First-principles data

Within r²SCAN+rVV10, Ir₈Sr₃NaKSi₈ [No. 107] is found to have a bulk modulus B_0 of 76 GPa.
La2O2(CN2) [P-3m1] was studied in HSE06, where its calculated VBM–CBM gap equals 5.09 eV.
Within r2SCAN, the (100) surface of KLiBaCaH6 [F-43m] is found to have an ionization energy of 4.51 eV.
Within HSE06, Cu₂SrBaTeSeF₂ [No. 129] is found to have a calculated minimum direct energy gap of 2.16 eV and a formation energy ΔE_cp relative to the most competing phases of 21 meV per atom.
Within r2SCAN, the (331) surface plane of ordered RhIn₀.₅Ga₀.₅ [No. 225] is found to have a work function φ of 4.62 eV.
CuY₂O₄ [No. 64] was studied in r²SCAN+U+rVV10, where its calculated VBM–CBM gap equals 1.35 eV.
In experiments on CaAl2O4 (P21/c), the formation enthalpy is -2323 kJ/mol (298 K). CaAl2O4 [Cmcm] was studied in r2SCAN, where its formation energy equals -3.25 eV/atom.
Al₂₆YbB₅₄ [No. 191] was studied in r2SCAN, where its net spin moment equals 0.00 μB/atom.
The (10-1) surface plane of Ta₄Cu₂O₁₁ [No. 15] was studied in r²SCAN+U, where its ionization energy equals 5.85 eV.
The (211) surface of Mg6GeO8 [Fm-3m] was studied in r2SCAN, where its γ_surf equals 2.23 J m⁻².
Cd₆Cs₂S₇ [No. 102] was studied in r²SCAN+rVV10, where its density equals 4.80 g/cm³, its formation energy ΔE_cp relative to the most competing phases equals 21 meV per atom and its E_coh per atom equals 3.01 eV/atom.
Within r2SCAN, Zr₆CsO₆N₃ [No. 162] is found to have a mean surface energy of the equilibrium morphology of 0.48 J m⁻², an area fraction of the dominant facet family in the Wulff shape of 64 %, a Wulff shape flatness of 3.96, an elongation of the Wulff polyhedron of 1, a Wulff crystal sphericity of 0.66 and an energy of formation for a particle 5 nanometres in size of -2.627 eV/atom.
Within r2SCAN, GaSbO₃ [No. 148] is found to have a bulk modulus B_0 of 33 GPa.
Experiment gives Sc2Si2O7 (C2/m) a Young's modulus of 229 GPa (beta (type C), ceramic, 300 K, nanoindentation). thortveitite-type scandium disilicate was studied in r2SCAN, where its shear modulus equals 78 GPa and its Young's modulus (Y) equals 204 GPa.
Hf₃ScKN₅ [No. 160] was studied in r2SCAN, where its cell volume per atom equals 12.9 Å3/atom.
Within r²SCAN+rVV10, BiCs₃S₄ [No. 62] is found to have a shear modulus of 8 GPa and a Young's modulus (Y) of 20 GPa.